Simulation summary

Task: estimate the PET-OMat-S (machine-learned potential) result for Li4AsCl (R-3m).
Answer: volume 19.6 Å³ per atom

Task: estimate the rigid-ion Morse (force field) result for anatase TiO2 (I41/amd) (-1% uniaxial strain along [001]).
Answer: volume 11.4 Å³ per atom
Experiment gives unstrained TiO2 (I41/amd) a volume of 11.37 Å³/atom (298 K, diffraction).